Simulation summary

According to DFT-PBEsol, Sr2Bi2O7 (C2/m) has a formation energy of -1.63 eV per atom.

At the r2SCAN-L level, In9SnBi2 (#123) (ε_biax = -1% in the (001) plane) shows a near-Fermi-level density of states (DOS, window half-width ≈ 0.4 eV) of 0.502 states/eV per atom.

At the DFT-PBEsol level, YScTe (P4/nmm) shows an elastic stiffness constant C33 of 126.7 GPa, an elastic stiffness constant C44 of 42.21 GPa, a Poisson's ratio ν_H in the Hill approximation of 0.288, a longitudinal acoustic velocity (polycrystalline average) of 4.560 km s⁻¹, a v_t (polycrystal) of 2.487 km s⁻¹ and a Debye temperature from elastic constants of 285.7 K.

According to MACE-MPA-0 (machine-learned potential), Ba2SrInO (P4/mmm) has a cell volume per atom of 32.3 Å³/atom.

At the DFT-PBEsol level, Na4HgP2 (#166) (+1.5% axial strain in the [0001] direction) shows a lattice constant a of 4.957 Å, a c-axis lattice parameter of 25.77 Å, a crystallographic density D_x of 3.219 g/cc, an average nearest-neighbour interatomic distance of 2.702 Å, a d_min(Hg–first shell) of 2.395 Å and a first-shell Hg bond distance (max.) of 2.395 Å. In the lab, unstrained Na4HgP2 (R-3m) shows a = 5.008 Å (single crystal, single-crystal X-ray diffraction).

According to DFT-r2SCAN, FeSn2 (I4/mcm) (+1.5% shear strain between [100] and [001]) has a net spin moment of 0.60 μB/atom.

According to PET-OMat-S (machine-learned potential), HfTi3Al8 (#8) has a lowest optical-branch frequency at the BZ center (negative for an imaginary mode) of 115.1 cm⁻¹.

At the rev-vdW-DF2 level, HfMo3S6Te2 (P3m1) shows a cell volume per atom of 20.5 Å³/atom.